DFT results

CaMn$_{2}$S$_{3}$ (No. 164) by PBE+D2 (remark: doubtful: it includes the strain energy of another functional's geometry) → enthalpy of formation -1.1 eV atom⁻¹
hcp tin (No. 194), at 1.5 GPa by GGA-PBE (remark: doubtful) → ⟨v$_{F}$⟩ 12.59 10⁵ m/s
alpha-silicon nitride, (10$\bar{1}$0) biaxial strain, ε = -1.5% by GGA-PBEsol (remark: without LO-TO splitting) → top zone-centre optical mode 1041 cm^-1 [lab value: unstrained Si3N4 (P31c): highest zone-centre phonon = 1034 cm⁻¹ (powder, Raman spectroscopy at room temperature)]
rock-salt germanium selenide (No. 225) by DFT-LDA → θ$_{D}$ from the mean sound velocity 353.7 K
TiNb$_{4}$C$_{2}$N$_{3}$ (No. 166) by GGA-PBE → mean atomic volume 11 A^3/atom
B2 ScRu, (001) biaxial strain, ε = -0.75% by GGA-PBEsol → density of states within about 0.2 eV of the Fermi energy 0.908 states/eV per atom, ⟨v$_{F}$⟩ 5.203 10⁵ m/s, E(ε) − E(0) 1.647 meV per atom, mean in-plane stress (negative in compression) -2.220 GPa
ordered In$_{0.375}$Ga$_{0.625}$N (No. 6) by r²SCAN (remark: doubtful: it includes the strain energy of another functional's geometry) → enthalpy of formation -0.4 eV atom⁻¹
Mo2FeB2 (P4/mbm), +2% uniaxial strain along [100], other dimensions held by GGA-PBEsol → nearest-neighbor distance averaged over all atoms 2.123 Å, shortest bond length from Mo to its first coordination sphere 2.316 Å, longest Mo–X distance (X = first-shell neighbor) 2.329 Å
YAlN$_{2}$ (No. 141) by MACE-MPA-0+D3(BJ) (machine-learned potential) → lowest zone-centre optic mode frequency (negative when imaginary) -317.7 cm^-1
W4Se5Te3 (P3m1), -2.25% uniaxial strain along [1-100] by PET-OMat-S+D3(BJ) (machine-learned potential) → E(ε) − E(0) 5.296 meV per atom, uniaxial stress (+ tensile, − compressive) -3.588 GPa
Zr$_{6}$CoAl$_{2}$ (No. 189), uniaxially strained by +3% along [11$\bar{2}$0] by GGA-PBEsol → mean atomic volume 20 A^3/atom
BaMg2Bi2 (P-3m1), +1.5% biaxial strain in the (0001) plane by PBE+D3(BJ) → calculated energy gap 0.5 eV